Computed values

TaPbSe<sub>2</sub> (P-6m2, #187)
functional: PBE
unit-cell parameter a: 3.481 Å
cell length c: 9.507 Å
crystal density: 9.089 g/cc
average nearest-neighbor distance ⟨d<sub>NN</sub>⟩: 2.729 Å
shortest nearest-neighbor distance: 2.609 Å
experiment: a = 3.44, c = 9.35 Å (diffraction)

CdZn<sub>4</sub>SSe<sub>4</sub> (Cm, #8), Ga-for-Zn substitution (GaZn) (site 1 of 4), substitution level 1/12
functional: PBEsol
unit-cell parameter a: 6.983 Å
b: 4.032 Å
cell length c: 16.61 Å
⟨d⟩ from the doped site to its 4 NNs: 2.535 Å
ΔV/V (per-atom volumes): 1.412 %

Pt<sub>4</sub>Ni<sub>4</sub>Ge<sub>3</sub>Si<sub>5</sub> (Pm, #6), Ga-for-Pt substitution (GaPt) (site 2 of 4), Ga doping level: 12.5%
functional: PBEsol
unit-cell parameter a: 5.317 Å
b: 3.572 Å
cell length c: 11.80 Å
⟨d⟩ from the doped site to its 10 NNs: 2.710 Å
ΔV/V (per-atom volumes): 0.945 %

MgGe2Br6 (P-3m1), In substituting for Ge, 1 in 8
functional: rVV10
unit-cell parameter a: 4.000 Å
cell length c: 18.98 Å
⟨d⟩ from the doped site to its 6 NNs: 2.941 Å
ΔV/V (per-atom volumes): 0.740 %

tetragonal CsO<sub>2</sub>
functional: PBEsol
unit-cell parameter a: 4.323 Å
cell length c: 7.143 Å
crystal density: 4.102 g/cc
average nearest-neighbor distance ⟨d<sub>NN</sub>⟩: 1.860 Å
shortest nearest-neighbor distance: 1.339 Å
experiment: a = 6.29 Å (CaC2 type, larger face-centred tetragonal cell), density = 3.77 g/cm³ (292 K, pycnometry in toluene)

InGaAlN<sub>3</sub> (P3m1, #156)
functional: PBE
unit-cell parameter a: 3.292 Å
cell length c: 8.160 Å
crystal density: 5.498 g/cc
average nearest-neighbor distance ⟨d<sub>NN</sub>⟩: 1.967 Å
shortest nearest-neighbor distance: 1.870 Å

TaNbP<sub>2</sub> (Cm, #8), Te-for-P substitution (TeP) (site 3 of 6), substitution level 1/18
functional: r2SCAN
unit-cell parameter a: 15.28 Å
b: 3.346 Å
cell length c: 10.08 Å
⟨d⟩ from the doped site to its 6 NNs: 2.673 Å
ΔV/V (per-atom volumes): 1.834 %

CoPd (Fd-3m, #227)
functional: PBE
unit-cell parameter a: 7.544 Å
crystal density: 10.23 g/cc
average nearest-neighbor distance ⟨d<sub>NN</sub>⟩: 2.667 Å
shortest nearest-neighbor distance: 2.667 Å

InGaSe<sub>2</sub> (P6<sub>3</sub>mc, #186)
functional: PBE+D3(BJ)
unit-cell parameter a: 3.893 Å
cell length c: 16.41 Å
crystal density: 5.282 g/cc
average nearest-neighbor distance ⟨d<sub>NN</sub>⟩: 2.571 Å
average interlayer spacing: 8.204 Å

Ta<sub>3</sub>NbO<sub>10</sub> (Pm, #6), N-for-O substitution (NO) (site 8 of 10), N doping level: 5%
functional: PBE
unit-cell parameter a: 3.920 Å
b: 3.860 Å
cell length c: 13.19 Å
⟨d⟩ from the doped site to its 2 NNs: 1.950 Å
ΔV/V (per-atom volumes): 0.397 %

In<sub>5</sub>AlAs<sub>2</sub>Sb<sub>4</sub> (P3m1, #156), Si-for-Sb substitution (SiSb) (site 3 of 4), substitution level 1/16
functional: PBE
unit-cell parameter a: 4.510 Å
cell length c: 22.25 Å
⟨d⟩ from the doped site to its 4 NNs: 2.608 Å
ΔV/V (per-atom volumes): -1.183 %

CdZnS<sub>2</sub> (P3m1, #156)
functional: PBEsol
unit-cell parameter a: 3.940 Å
cell length c: 13.07 Å

CdTiPAs (R3m), under +1% of biaxial strain in the (0001) plane (on the ordered crystal's own axes)
functional: PBEsol
unit-cell parameter a: 4.239 Å
cell length c: 18.69 Å

rock-salt LiCl (Fm-3m)
functional: PBEsol
unit-cell parameter a: 5.063 Å
crystal density: 2.169 g/cc
average nearest-neighbor distance ⟨d<sub>NN</sub>⟩: 2.532 Å
average distance between Li and its 6 nearest neighbours: 2.532 Å
experiment: a = 5.144 Å (NaCl structure), density = 2.068 g/cm³ (rock salt, 295 K, X-ray density)

CoNi<sub>2</sub>Al<sub>3</sub> (P-3m1, #164), Au-for-Ni substitution (AuNi), Au doping level: 8.33%
functional: PBEsol
unit-cell parameter a: 4.055 Å
cell length c: 4.980 Å
⟨d⟩ from the doped site to its 8 NNs: 2.591 Å
ΔV/V (per-atom volumes): 1.974 %

rutile VO2 (P42/mnm), Bi substituting for V, 25% Bi
functional: PBEsol
unit-cell parameter a: 4.649 Å
cell length c: 3.066 Å
⟨d⟩ from the doped site to its 6 NNs: 2.222 Å
ΔV/V (per-atom volumes): 14.52 %

YCrO3 (Pnma)
functional: PBE
remark: not the ground state
unit-cell parameter a: 5.582 Å
b: 7.591 Å
cell length c: 5.268 Å
crystal density: 5.621 g/cc
average nearest-neighbor distance ⟨d<sub>NN</sub>⟩: 2.048 Å
shortest nearest-neighbor distance: 1.997 Å
experiment: a = 5.243, b = 5.524, c = 7.536 Å (orthorhombically distorted perovskite, single crystal, Pbnm setting, X-ray diffraction, on the paper's own axes), density = 5.746 g/cm³ (perovskite, from unit-cell volume)

Sb4S3Te3 (P1)
functional: PBE+D3(BJ)
unit-cell parameter a: 4.079 Å
b: 7.031 Å
cell length c: 10.01 Å
crystal density: 5.753 g/cc
average nearest-neighbor distance ⟨d<sub>NN</sub>⟩: 2.762 Å
average distance between S and its 3 nearest neighbours: 2.702 Å

Cs<sub>4</sub>PdPtC<sub>4</sub> (P-3m1, #164), Co-for-Pd substitution (CoPd), substitution level 1/4
functional: PBE
unit-cell parameter a: 5.760 Å
cell length c: 10.48 Å
⟨d⟩ from the doped site to its 2 NNs: 1.920 Å
ΔV/V (per-atom volumes): -0.407 %

yuanjiangite (AuSn), Bi-for-Sn substitution (BiSn), substitution level 1/16
functional: r2SCAN
unit-cell parameter a: 4.380 Å
cell length c: 5.602 Å
⟨d⟩ from the doped site to its 6 NNs: 2.968 Å
ΔV/V (per-atom volumes): 1.003 %

Ni (Fm-3m)
functional: PBE
unit-cell parameter a: 3.519 Å
experiment: a = 3.524 Å (fcc)

NbSn<sub>3</sub>S<sub>6</sub>Se<sub>2</sub> (P-3m1, #164), Br-for-Se substitution (BrSe), substitution level 1/6
functional: PBE+D3(BJ)
unit-cell parameter a: 3.631 Å
cell length c: 23.50 Å
⟨d⟩ from the doped site to its 3 NNs: 2.868 Å
ΔV/V (per-atom volumes): 0.758 %

cubic TiH<sub>2</sub>
functional: PBE
unit-cell parameter a: 4.423 Å
crystal density: 3.830 g/cc
average nearest-neighbor distance ⟨d<sub>NN</sub>⟩: 1.915 Å
shortest nearest-neighbor distance: 1.915 Å
experiment: a = 4.424 Å (δ (fcc), hydrogen-saturated, H/M = 2.0, XRD), density = 3.75 g/cm³ (fcc)

beta-Si<sub>3</sub>N<sub>4</sub>, Al-for-Si substitution (AlSi), substitution level 1/12
functional: PBEsol
unit-cell parameter a: 7.670 Å
cell length c: 2.925 Å
⟨d⟩ from the doped site to its 4 NNs: 1.833 Å
ΔV/V (per-atom volumes): 1.606 %